Simulation summary

Compound; Space group; Functional; Remark; Result; observed
ZnCo2S4; No. 12; r²SCAN; -; first-step O2 uptake by mass 20.5 %; -
VReB2; P21/c; PBE; -; incompressibility 320 GPa; -
Li2SiF6; P31c; HSE06; -; volume per atom 10.4 Å^3/atom; -
PbICl; Pnma; DD-RSH-CAM with spin-orbit coupling; -; calculated E_g^dir − E_g (DD-RSH-CAM) 0.04 eV; -
Zr6Ni7Al16; Fm-3m; r²SCAN; -; volume per atom 15.0 Å^3/atom; -
ScPaF8; P422; r2SCAN+rVV10; -; "density ρ 6.02 g/cm^3; cohesive energy 5.94 eV/atom"; -
YNiTl2; Cmcm; r²SCAN; -; volume per atom 21.5 Å^3/atom; -
MgSO4; No. 121; HSE06; -; "calculated minimum direct energy gap 7.88 eV; density ρ 2.81 g/cm^3"; MgSO4 (orthorhombic): density = 2.908 g/cm³ (calculated from X-ray cell)
SiH3(NH2); No. 36; r2SCAN+D4; -; volume per atom 10.5 Å^3/atom; -
KOsO3; No. 227; r2SCAN+rVV10; -; volume per atom 13.8 Å^3/atom; -
BeB2O4; No. 6; r²SCAN; -; magnetic moment per atom 0.00 Bohr magnetons per atom; -
LaAlF6; R-3m; HSE06; -; magnetic moment per atom 0.00 Bohr magnetons per atom; -
CaZnSn; No. 187; r²SCAN; -; volume per atom 25.4 Å^3/atom; CaZnSn (P63mc): volume = 23.86 Å³/atom (diffraction)
zinc blende InSb; -; r2SCAN+rVV10; -; "density ρ 5.67 g/cm^3; energy relative to competing phases -183 meV per atom; cohesive energy 2.92 eV/atom"; density = 5.775 g/cm³ (cubic, 300 K), cohesive energy = 538 kJ/mol, or 2.79 eV per atom (zincblende, 298 K, atomization enthalpy from thermochemical data)
Ti3NbO8; No. 10; r²SCAN; the magnetic order is undecided; "largest site-resolved magnetic moment 0.11 μ_B; saturation magnetic polarisation J_s 0.05 T; abs(P(E_F)) 64 %; energy of the lowest non-ferromagnetic order relative to the ferromagnetic state 2 meV per magnetic atom"; -
Ba2Mn3FeSb4; No. 67; r²SCAN; -; magnetic moment per atom 0.00 Bohr magnetons per atom; -
K2ZnBr4; No. 11; PBE; -; ΔH_f -1.43 eV/atom; -
Sr3VO5; P4/mmm; r2SCAN+U+rVV10; -; "density ρ 5.18 g/cm^3; energy relative to competing phases 14 meV per atom; density of states at the Fermi level 0.09 per eV per atom"; -
HfOsP; No. 62; r²SCAN; -; magnetic moment per atom 0.00 Bohr magnetons per atom; -
Rb2NiO2; I4/mmm; r²SCAN; -; "modulus of elasticity in shear 13 GPa; Young's modulus 34 GPa"; -
4H-ZnS; P63mc; r2SCANh; -; magnetic moment per atom 0.00 Bohr magnetons per atom; -
La5Pb3I; No. 193; r2SCAN+rVV10; -; magnetic moment per atom 0.22 Bohr magnetons per atom; -
Mn3As2; P4/nmm; r²SCAN; -; ΔH_f -0.28 eV/atom; -
K2Lu5Au3O10; No. 166; HSE06; -; calculated E_gap 3.59 eV; -
zinc blende GaP; -; PBE; -; ΔH_f -0.43 eV/atom; formation enthalpy = -102 kJ/mol (cubic)
NaNiF3; Cmcm; G₀W₀@HSE06; -; "minimum spin-conserving direct band gap (HSE06+G0W0) 8.73 eV; energy separation between spin-up and spin-down conduction band minima from one-shot GW on HSE06 0.00 eV; HSE06+G0W0 band gap 8.71 eV; valence band edge spin splitting (HSE06+G0W0) 0.00 eV"; -
InPS4; No. 82; HSE06; -; calculated E_gap 3.49 eV; band gap = 3.44 eV
Mg3SbAs; No. 65; r2SCAN+rVV10; -; magnetic moment per atom 0.00 Bohr magnetons per atom; -
Ba(PF6)2; No. 2; rev-vdW-DF2; -; density ρ 3.45 g/cm^3; -
K2CrCl4; No. 64; r2SCAN+rVV10 fit to orders, mean field; -; T_C^MFA (total-energy mapping) 557 K; -
Na2Au6Zn11; No. 166; r²SCAN; -; ΔH_f -0.22 eV/atom; -
CuBS2; No. 14; PBE; -; volume per atom 15.0 Å^3/atom; -